Simulation summary

Formula; Symmetry; System; Functional; Result; observed
GaInLa3Pt3Sn; Pm, no. 6; under biaxial strain of -4.5% in the (100) plane; PBEsol; atomic volume 21.5 Å³/atom; -
PdTe; F-43m, no. 216; -; PBEsol; atomic volume 26.3 Å³/atom; PdTe (P63/mmc): volume = 21.17 Å³/atom (diffraction)
Sn2As2Se5; P-3m1; +1.5% shear strain between [1-100] and [0001]; HSE03; calculated bandgap 0.26 eV; -
AlCsTe2; C2/c, no. 15; -; HSE06; calculated bandgap 2.83 eV; -
BCl5GeH3NSi; P21/m, no. 11; -; CHGNet 0.3.0+D3(BJ) (machine-learned potential); atomic volume 19.7 Å³/atom; -
Br2Pb3Te2; C2/m, no. 12; under biaxial strain of +0.75% in the (001) plane; r²SCAN; atomic volume 38.8 Å³/atom; -
CdMgO4Zn2; P3m1, no. 156; -; MACE-MPA-0 (machine-learned potential); "VRH shear modulus G 32.42 GPa; aggregate Young's modulus Y (VRH) 88.56 GPa; stiffness matrix element C11 152.6 GPa; stiffness matrix element C12 85.05 GPa; stiffness matrix element C13 84.12 GPa; stiffness matrix element C33 182.0 GPa"; -
BaCaMnO4; I4mm, no. 107; +1.5% [001] uniaxial strain; PBEsol; atomic volume 13.0 Å³/atom; -
Al2C6Cl10N2S4; P-1, no. 2; -; r²SCAN+D3(BJ); formation energy from the elements -0.65 eV atom⁻¹; -
AgCuGa2O4; P-6m2, no. 187; -; GW (G0W0@PBE); calculated Eg^dir 1.975 eV; -
Fe5CoRh2; P42/mmc; -; r²SCAN; "DOS near EF (about ±0.4 eV) 0.422 states/eV per atom; spin polarization near EF -44.52 %; max. atomic spin moment ms 3.119 μ_B"; -
ordered Sr0.5Ca0.5S2; P4/nbm, no. 125; -; GW (G0W0@r²SCAN); "strong-absorption edge at α = 10 × 10⁴ cm⁻¹ 4.365 eV; reflectance R at λ = 589 nm 15.42 %; refractive index at a wavelength of 589 nm 2.293; extinction coefficient k at 589 nm 0.000; refractive index at a wavelength of 193 nm 3.398; extinction coefficient k at 193 nm 1.957"; -